How well do first-principles methods describe C4H5N9Zn (P21/c)?

Volume. Calculations give 10.84 Å³/atom with r2SCAN+rVV10. Experiment gives 11.71 Å³/atom (296 K, diffraction).